DFT results

| formula | symmetry | system | functional | remark | result | experiment |
|---|---|---|---|---|---|---|
| CoGa3 | #136 | - | OFR2 | - | Co spin moment 0.00 μ_B | - |
| α-TeO2 | - | - | HSEsol | - | ΔEf -1.01 eV atom⁻¹ | formation enthalpy -322.6 kJ/mol (298 K) |
| yuanjiangite (AuSn) | - | - | revPBE+D3 | - | V/N 22.5 Å^3/atom | volume 22.35 Å³/atom (diffraction) |
| L12 FeNi3 | Pm-3m | - | HSE06+D3 | - | Fe spin moment 3.52 μ_B; Ni spin moment 0.99 μ_B | ordered moment 2.75 μB (for Fe, neutron diffraction), ordered moment 0.62 μB (Cu3Au type, for Ni, ordered, neutron diffraction) |
| kesterite-type Cu2ZnSnS4 | - | at the r2SCAN geometry | HSE06 hybrid DFT | - | calculated E_gap 1.31 eV | - |
| Zn2Mo3O8 | #186 | - | SCAN | - | ΔEf -2.00 eV atom⁻¹ | - |
| USi3 | #221 | - | vdW-DF3-opt2 | - | V/N 16.2 Å^3/atom | volume 16.44 Å³/atom (diffraction) |
| orpiment (As2S3) | P21/c | on the r2SCAN+rVV10 structure | HLE17 | - | calculated smallest direct band-gap energy Eg,dir 2.55 eV | As2S3 (phase not stated): smallest direct gap 2.9 eV (single crystal, 10 K, strong direct-transition edge, optical absorption) |
| NaGe3P3 | Pmc21 | - | SCAN | - | cell parameter a 3.626 Å; cell length b 8.364 Å; lattice parameter c 10.412 Å | a = 3.628, b = 8.407, c = 10.332 Å (93 K, diffraction, on the paper's own axes) |
| pyrite FeS2 | #205 | - | r2SCAN0 | - | K0 122 GPa | bulk modulus 143 GPa (pyrite, 298 K, DAC XRD compression) |
| Tl2O | #166 | - | optB86b-vdW | - | cell parameter a 3.552 Å; lattice parameter c 38.149 Å | a = 3.516, c = 37.84 Å (anti-CdI2 polytype, rhombohedral) |
| rynersonite (CaTa2O6) | - | - | DFT (PBE) | - | high-frequency dielectric constant ε∞ 4.90 | - |
| rock-salt BaO | Fm-3m | - | HSEsol | - | εs 58.3 | static permittivity 34 (dielectric measurement up to radio frequencies) |
| orthorhombic LaFeO3 | Pnma | - | BLYP | - | V/N 12.9 Å^3/atom | volume 12.14 Å³/atom (275 K, diffraction) |
| RuO2 | Pa-3 | - | r2SCAN+D4 | - | K0 268 GPa | bulk modulus 399 GPa (cubic Pa-3) |
| CsH2PO4 | #11 | - | r2SCAN0 | - | modulus of elasticity in shear (isotropic) 11.0 GPa; isotropic Young's modulus 28.8 GPa; isotropic Poisson's ratio 0.304; elastic stiffness constant C11 85.1 GPa; elastic stiffness constant C12 12.8 GPa; elastic stiffness constant C13 10.1 GPa | - |
| wulfenite (PbMoO4) | I41/a | - | optB88-vdW | - | modulus of elasticity in shear (isotropic) 26.7 GPa; isotropic Young's modulus 71.4 GPa; isotropic Poisson's ratio 0.337; elastic stiffness constant C11 111 GPa; elastic stiffness constant C12 67.2 GPa; elastic stiffness constant C13 52.7 GPa | shear modulus 25 GPa (wulfenite, single crystal, 298 K, isotropic average), Young's modulus 66 GPa, Poisson's ratio 0.35, C11 108 GPa (single crystal, 293 K), C12 63 GPa (wulfenite, single crystal, 298 K), C13 50.7 GPa (experiment of Gabrielyan 1975) |
| V5Si3 | I4/mcm | - | rev-vdW-DF2 | - | cell parameter a 9.363 Å; lattice parameter c 4.707 Å | a = 9.43 Å (W5Si3 type) |
| BaTm2CuO5 | Pnma | - | DFT (PBEsol) | in its own antiferromagnetic order; 4f moments left out | net magnetic moment μ 0.00 μB/atom | - |
| CaZn2 | #74 | - | r2SCAN meta-GGA | - | ΔEf -0.33 eV atom⁻¹ | formation enthalpy -22.5 kcal/mol (298 K) |
| NiPS3 | C2/m | - | r2SCAN+D4 | - | Ni spin moment 1.39 μ_B | ordered moment 1.05 μB (monoclinic layered honeycomb, for Ni, quoted from earlier experiment) |
| NaYTe4O10 | #133 | - | revTPSS | - | cell parameter a 9.031 Å; lattice parameter c 13.406 Å | a = 8.934, c = 13.485 Å (298 K, diffraction) |
| EuO | Fm-3m | - | r2SCAN+D4 | - | modulus of elasticity in shear (isotropic) 66.7 GPa; isotropic Young's modulus 166 GPa; isotropic Poisson's ratio 0.242; elastic stiffness constant C11 224 GPa; elastic stiffness constant C12 48.9 GPa; elastic stiffness constant C13 48.9 GPa | C11 192 GPa (single crystal, 78 K, ultrasonic velocities), C12 42.5 GPa (78 K) |
| orthorhombic K3SbS4 | - | - | DFT (PBE) | the highest of several in any direction | longitudinal-optical (LO) phonon frequency at the Brillouin zone center 371 cm⁻¹ | - |